{"compound": "Ga3NPAs", "space_group": "Cm", "system": "(010) surface, 5.5 Å film", "method": "vdW-DF-cx", "electron affinity [eV]": 4.6}
{"compound": "Ga3P3H2", "space_group": "R3m", "system": "free-standing 2D crystal, 2-layer", "method": "LDA", "cleavage energy [J/m²]": 0.3}
{"compound": "GeSe2O6", "space_group": "P21/c", "observed": "band gap = 5.27 eV (powder, optical diffuse reflectance)", "method": "HSE06@PBE", "computed band gap [eV]": 5.7}
{"compound": "Ni2GeSi(010) slab", "space_group": "P21/m", "system": "8.4 Å thick film", "method": "PET-OMat-S (machine-learned potential)", "surface energy [J/m²]": 1.5}
{"compound": "In4AsP3", "space_group": "Cm", "method": "PET-OMat-S (machine-learned potential)", "bulk modulus [GPa]": 55}
{"compound": "AlGaS3", "space_group": "R-3", "method": "PBEsol", "volume [Å³ per atom]": 18}
{"compound": "NbTa5O15", "space_group": "P1", "method": "r2SCAN", "electron effective mass [electron masses]": 2.75}
{"compound": "Ga2AsCl(100) slab", "space_group": "Pmn21", "system": "7.9 Å thick film", "method": "PBEsol", "remark": "doubtful: the cells may differ in a second way, such as a distortion that only some of them made, so their differences needn't come from the stated change", "surface energy [J/m²]": 0.2}